DFT (PBEsol) gives S_P in Ga₃PAs₂ (No. 156) (substitution level 1/4) a substitutional energy of 0.40 eV.

rev-vdW-DF2 gives a neutral Mo vacancy (site 2 of 2) in WMo3Te8 (P-6m2) (36-atom cell) an average displacement of first-nearest-neighbor atoms away from the defect site of -0.070 angstrom and a largest atomic shift in the host crystal of 0.078 angstrom.

r2SCAN+D3(BJ)-ATM predicts that ThSbTe (No. 129) has an electronic density of states near the Fermi level (within about 0.4 eV) of 0.427 states/eV per atom.

optB88-vdW predicts that a 2D sheet of NbMoS₄ (No. 8) (1 ML) has an electronic density of states near the Fermi level (within about 0.2 eV) of 0.471 states/eV per atom.

DFT (PBEsol) predicts that the (11-20) surface of Cd3Zn2S3Se2 (R3m) (8.1 Å film) has a surface energy σ of 0.40 J/m².

HSE06@PBE predicts that the (110) surface of Rb2BrI (P4/mmm) (17.7 Å film) has a valence band maximum below the vacuum level of 6.43 eV.

DFT (PBE) gives the (110) facet of BaHg (No. 221) (17.3 Å thick) an E_vac − EF of 2.51 eV.

DFT (PBE) predicts that V_Si⁰ (site 1 of 4) in CoNi₃Si₈ (No. 12) (36 atoms/cell) has an average displacement of first-nearest-neighbor atoms away from the defect site of 0.040 angstrom and a largest atomic shift in the host crystal of 0.064 angstrom.

DFT (PBEsol) predicts that the (010) surface of Ta2WMo2 (Fmmm) (9.1 Å film) has a surface energy σ of 2.94 J/m².

DFT-LDA predicts that D022-TiGa3 (I4/mmm) has an electronic density of states near the Fermi level (within about 0.2 eV) of 0.359 states/eV per atom and a mean Fermi speed of 5.516 10⁵ m/s.

DFT (PBEsol) predicts that ScTaRuFe (P4mm) has a net spin moment of 0.02 μB/atom.

revTPSS gives the (11-20) surface of BAlP2 (R3m) (5.3 Å film) a conduction band minimum below the vacuum level of 3.92 eV.

r2SCAN+D3(BJ) predicts that InTe (P-6m2) has a cell volume per atom of 36.0 Å^3/atom. As measured, InTe (Fm-3m) has a volume of 29.22 Å³/atom (diffraction).

DFT (PBEsol) gives a 2D sheet of WMoTeSe₃ an average nearest-neighbor distance of 2.549 angstrom, a thickness excluding van der Waals radii of 3.545 angstrom, a length of lattice vector a of 3.321 angstrom, a b-axis length of 5.746 angstrom, a mean Se–neighbor distance (3 nearest neighbors) of 2.524 angstrom and a mean Te–neighbor distance (3 nearest neighbors) of 2.693 angstrom.

PBEsol+D3(BJ) gives a 2D sheet of 2H-CdI₂ (1 ML) an electron effective mass m* of 0.44 m0.

WC predicts that a 2D sheet of SnPtSe₃S (remark: doubtful: it includes the strain energy of another functional's geometry) has an E_form of -0.38 eV/atom.